Calculated properties

trigonal Hf2TiS6 (space group P-3m1), -0.8% biaxial strain in the (0001) plane by PBE+D3(BJ) => energy difference ΔE with respect to the unstrained lattice 1.576 meV per atom, mean in-plane stress σ∥ (positive = tensile) -1.420 GPa
CuPdNiSn (space group F-43m) by PBE => volume per atom 14.8 Å^3/atom
SiGe (space group P21/m), -2.4% biaxial strain in the (001) plane by PBEsol => energy difference ΔE with respect to the unstrained lattice 14.53 meV per atom, mean in-plane stress σ∥ (positive = tensile) -4.340 GPa
In2SeS, sheet, +4.8% uniaxial strain along a shortest lattice vector, other dimensions held by HSE06@PBE (remark: doubtful) => conduction band minimum below the vacuum level 4.69 eV
Mg5Zn2O7 (space group C2/m), +1.5% uniaxial strain along [010] by r2SCAN => wavenumber of the lowest-lying optical phonon at the Brillouin zone centre (negative if imaginary) 165.6 cm^-1, ε∞ (isotropic average) 3.438, mean long-wavelength refractive index 1.854
monoclinic Mo3W5N8 (space group C2/m), +2.4% uniaxial strain along [001] by TPSS => average DOS within approximately ±0.4 eV of the Fermi level 0.465 states/eV per atom, energy difference ΔE with respect to the unstrained lattice 12.71 meV per atom, uniaxial stress (tension positive) 16.87 GPa
rock-salt sodium chloride by RPBE (remark: without LO-TO splitting) => top zone-centre optical mode 132 cm^-1; vs experimental value: NaCl (Fm-3m): highest zone-centre phonon 164 cm⁻¹ (film, far-infrared transmission)
zinc-blende gallium nitride (space group F-43m), -1.5% uniaxial strain along [111] by PBE => volume per atom 11.7 Å^3/atom; vs experimental value: unstrained GaN (P63mc): volume 11.52 Å³/atom (diffraction)
rhombohedral InGaO3 (space group R3c), +3% biaxial strain in the (0001) plane by PBEsol => cell length a 5.425 Å, c 13.46 Å, ρ_calc 6.750 g cm⁻³, average nearest-neighbor distance 2.008 Å, distance from oxygen to the closest atom in its first coordination shell 1.972 Å, largest O–ligand distance in the first coordination shell 2.274 Å
GaBN2 (space group P-6m2) by vdW-DF-cx => electron effective mass m* 0.78 m_0
cubic MgAg2 (space group Fd-3m) by PBEsol => enthalpy of formation -0.10 eV/atom
tetragonal Sr2ZrPbO6 (space group P4mm) by HSE03 => theoretical minimum vertical band gap 2.119 eV
rhombohedral ScAlN2 (space group R-3m), +2% uniaxial strain along [11-20] by r2SCAN => mean strain normal to the load axis -0.401 %
trigonal TaMo2ReS8 (space group P3m1) by r2SCAN => average DOS within approximately ±0.4 eV of the Fermi level 0.303 states/eV per atom, spin polarization ratio near the Fermi energy 28.71 %, maximum spin magnetic moment on a single atom 0.534 Bohr magnetons
rhombohedral MnFe2Ge (space group R-3m), -3% biaxial strain in the (0001) plane by PBE (remark: doubtful) => average DOS within approximately ±0.4 eV of the Fermi level 0.748 states/eV per atom, maximum spin magnetic moment on a single atom 2.469 Bohr magnetons, energy difference ΔE with respect to the unstrained lattice 32.25 meV per atom, mean in-plane stress σ∥ (positive = tensile) -15.64 GPa
monoclinic lanthanum metaborate (LaB3O6) (space group C2) by PBEsol => reciprocal of the direction-averaged inverse hole effective mass 3.468 m_0